Computed values

Rb$_2$CuTaS$_4$ in Fddd, No. 70
functional: HSE06
computed energy band gap: 3.0 eV

Ba$_2$Cu$_2$ZrS$_5$ in C2/m, No. 12
functional: r²SCAN+rVV10
computed energy band gap: 0.3 eV

PbBiO2I in Cmcm
functional: HSE06
computed energy band gap: 2.9 eV
measured: PbBiO2I (alloy, I4/mmm): band gap = 2.34 eV (optical absorption)

MgSn(BO3)2 in R-3
functional: DD-r²SCANH with spin-orbit coupling
computed energy band gap: 7.7 eV

Y$_2$TcRu$_2$Al in C2/m, No. 12
functional: PBEsol
computed energy band gap: 0.0 eV

Y$_2$Ru$_2$Te in R$\bar{3}$m, No. 166
functional: r2SCAN
computed energy band gap: 0.0 eV

LaCd$_2$ in P6/mmm, No. 191
functional: r2SCAN
computed energy band gap: 0.0 eV

Cs2GeCl4 in Fmm2
functional: DD-r²SCANH with spin-orbit coupling
computed energy band gap: 3.8 eV

ZrSnN2 in R3m
functional: r2SCAN
computed energy band gap: 1.3 eV

Tl$_2$ZnTe$_2$ in Ibam, No. 72
functional: r²SCAN+rVV10
computed energy band gap: 0.5 eV

Cd2PI in Pmc21
functional: HSE06+D3
computed energy band gap: 2.3 eV

titanium disulphide (TiS$_2$) in P$\bar{3}$m1, No. 164
functional: r2SCAN
computed energy band gap: 0.2 eV
measured: band gap = 0.2 eV (approximate, degenerate semiconductor)